Computed values

PBE+D3(BJ) run on Sc₂Se₂Te (R3m), neutral selenium vacancy (6-fold site), -1% biaxial strain in the (0001) plane, 35-atom supercell finished: average outward relaxation of the first-neighbor shell around the defect = 0.016 Å, maximum atomic displacement in the host lattice = 0.051 Å
BLYP run on HfO₂ (hafnium oxide), slab cut parallel to the (100) plane, slab thickness of about 7 Å finished: VBM depth below vacuum = 5.59 eV
DFT-PBEsol run on WMoGeSi3 (Amm2), (010) surface, 9.1 Å film finished: density of electronic states g(E) within roughly 0.2 eV on either side of the Fermi level = 0.474 states/eV per atom
DFT-PBEsol run on Mg₃B₂O₆ (Pnnm) finished: a = 4.503 Å, b = 5.378 Å, c-axis length = 8.426 Å; vs experiment: a = 4.497, b = 5.398, c = 8.416 Å (diffraction, on the paper's own axes)
mBJ run on GeSi₅ (P3̄m1), aluminum substituting for germanium, site fraction 1/8 finished: calculated max. energy gap near EF = 0.864 eV, calculated highest occupied to lowest unoccupied eigenvalue gap = 0.000 eV
r2SCAN+rVV10 run on TaSnS₂ (P6₃/mmc), (112̄0) surface, d_slab = 4.9 Å finished: E_vac − EF = 4.52 eV
DFT-PBE run on perovskite barium zirconium sulfide finished: formation enthalpy = -1.86 eV atom⁻¹
TPSS run on ReBiO₄ (Cmcm), neutral carbon interstitial defect, supercell of 24 atoms (remark: doubtful: the average over energy may be far from the value at the Fermi level itself, and can even change the other way) finished: density of electronic states g(E) within roughly 0.4 eV on either side of the Fermi level = 0.148 states/eV per atom
DFT-PBE run on Co2NiCu (C2/m) finished: density of electronic states g(E) within roughly 0.4 eV on either side of the Fermi level = 1.068 states/eV per atom, spin polarization P close to the Fermi level = -66.07 %, largest local spin magnetic moment μ_spin = 1.582 Bohr magnetons
DFT-PBEsol run on In₂GaAs₃ (Imm2), (100) surface, d_slab = 4.2 Å finished: electron affinity χ = 3.63 eV
MACE-MPA-0+D3(BJ) (machine-learned potential) run on HfSnS₄ (P3m1), chlorine substituting for sulfur (site 2 of 4), site fraction 1/16 finished: substitutional energy = -0.34 eV
DFT-r2SCAN run on B₃P₂N (Cmcm), nanosheet, thickness 1 layer finished: calculated E_gap = 1.19 eV